Ag (Fm-3m) was studied in DFT (PBE), where its incompressibility equals 91 GPa. As measured, it has a bulk modulus of 100 GPa (approximate value).
Within AM05, gamma-titanium aluminide is found to have a ΔH_f of -0.42 eV per atom. In experiments on it, the formation enthalpy is -72.7 kJ/mol.